[r2SCAN] B₂PSb (#160), +1% [11-20] uniaxial strain (remark: without LO-TO splitting): top zone-centre optical mode = 780 cm-1
[PET-OMAD-S (machine-learned potential)] GaAl₄As₄Sb (#44) (remark: without LO-TO splitting): top zone-centre optical mode = 372 cm-1
[PET-MAD-S 1.6+D3(BJ) (machine-learned potential)] Y₂CBr₂ (#166) (remark: without LO-TO splitting): top zone-centre optical mode = 501 cm-1
[PBEsol] pyrite-type PtN₂, biaxially strained by +0.8% in the (001) plane (remark: without LO-TO splitting): top zone-centre optical mode = 901 cm-1 [experimental value: unstrained PtN2 (Pa-3): highest zone-centre phonon = 891 cm⁻¹ (Raman)]
[MACE-MPA-0 (machine-learned potential)] V8Pd (I4/mmm) (remark: without LO-TO splitting): top zone-centre optical mode = 264 cm-1
[PBEsol] Ti₂Sn (#139), using the Hf₂Sn cell parameters (remark: without LO-TO splitting): top zone-centre optical mode = 202 cm-1
[PET-OMAD-S (machine-learned potential)] MoIrZn (P4mm) (remark: without LO-TO splitting): top zone-centre optical mode = 256 cm-1
[r2SCAN] Zr₃Sc₂Zn (#123) (remark: without LO-TO splitting): top zone-centre optical mode = 182 cm-1